Calculated properties

ordered AuBr$_{0.75}$Cl$_{0.25}$ [Imm2] was studied in PBE+D3(BJ), where its E$_f$ equals -0.17 eV/atom. Within WC, CNZr$_2$ [R-3m] (remark: doubtful: it includes the strain energy of another functional's geometry) is found to have an E$_f$ of -1.49 eV/atom. Within MACE-MPA-0 (machine-learned potential), Cu$_5$Ni [P4/mmm] is found to have an E$_f$ of 0.00 eV/atom. ordered Hf$_{0.5}$Ti$_{0.5}$O$_2$ [P2$_1$/m] was studied in PBE (remark: doubtful: it includes the strain energy of another functional's geometry), where its E$_f$ equals -3.27 eV/atom. As measured, HfTiO4 (orthorhombic alpha-PbO2 type, disordered, Pbcn) has a formation enthalpy of -2034 kJ/mol (powder, 298 K, oxide-melt solution calorimetry with tabulated oxide enthalpies). Within MACE-MPA-0 (machine-learned potential), L12 Ni$_3$Pt [Pm-3m] is found to have an E$_f$ of -0.06 eV/atom. Within LDA, a sheet of HfPt2Se6 [C2/m] (1 layer) (remark: doubtful: it includes the strain energy of another functional's geometry) is found to have an E$_f$ of -0.59 eV/atom. Within MACE-MPA-0 (machine-learned potential), ordered In$_{0.25}$Al$_{0.25}$Ga$_{0.5}$Sb [Pmm2] is found to have an E$_f$ of -0.15 eV/atom. ordered Sc$_{0.5}$Ga$_{0.5}$YN$_2$ [Pm] was studied in LDA, where its E$_f$ equals -1.52 eV/atom.